Ac2NiPdO6 in Fm-3m by r2SCAN+U → volume 12.6 Å³/atom
Cr$_{3}$CAs in I4/mcm by DFT-r2SCAN → density 6.77 g/cm³, energy above competing phases 91 meV/atom, cohesive energy 4.26 eV/atom, states at Fermi level 0.73 per eV per atom
CaBeC$_{2}$O$_{6}$ in C2 by DFT-HSE06 → computed band gap 7.23 eV
Na2In2GeS6 in I-42d, compare: mixture by RPBE → volume in RPBE 29.10 Å³ per atom, formation energy in RPBE -0.721 eV per atom; vs expt.: Na2In2GeS6 (Cc): volume 25.07 Å³/atom (293 K, diffraction)
W$_{2}$Na$_{2}$O$_{7}$ in Cmc2$_{1}$ by DFT-r2SCAN → energy of formation -2.33 eV/atom; vs expt.: W2Na2O7 (Cmce): formation enthalpy -2485 kJ/mol
CrVO3 in R3c by r2SCAN+U (remark: the magnetic order is undecided) → largest atomic moment 2.39 μB, magnetisation 0.00 T, lead of parallel spins over the best other order -29 meV per magnetic atom
Na$_{3}$SbS$_{3}$ in R3m by DFT-PBEsol → density 2.65 g/cm³
LiW2BO8 in Pc by DFT-r2SCAN → energy above competing phases 31 meV/atom
CaMg in Pm-3m by DFT-PBEsol → logarithmic mean energy of the phonons that couple 14.7 meV, product of λ and the phonons' mean square energy 79 meV²
PdLaSi in I4$_{1}$md by DFT-r2SCAN → net moment 0.00 μB/atom
AlKTe$_{2}$ in I$\bar{4}$m2 by HSEsol → volume 32.2 Å³/atom
K$_{2}$CN$_{2}$ in C2/m by DFT-r2SCAN → density 2.19 g/cm³, energy above competing phases -161 meV/atom, cohesive energy 4.38 eV/atom
MoK$_{2}$O$_{2}$S$_{2}$ in C2/c by DFT-HSE06 → computed least direct gap 3.07 eV
B$_{2}$O$_{3}$ in P$\bar{4}$n2 by DFT-HSE06 → computed least direct gap 7.02 eV, density 1.77 g/cm³; vs expt.: B2O3 (amorphous, glass): density 1.83 g/cm³ (water-free reference density)
ULuO$_{4}$ in I4$_{1}$/amd by DFT-r2SCAN → largest atomic moment 0.94 μB, magnetisation 0.16 T, lead of parallel spins over the best other order 4 meV per magnetic atom
Li$_{2}$NaCs$_{2}$I$_{5}$ in C2/m by r2SCAN+rVV10 → volume 39.0 Å³/atom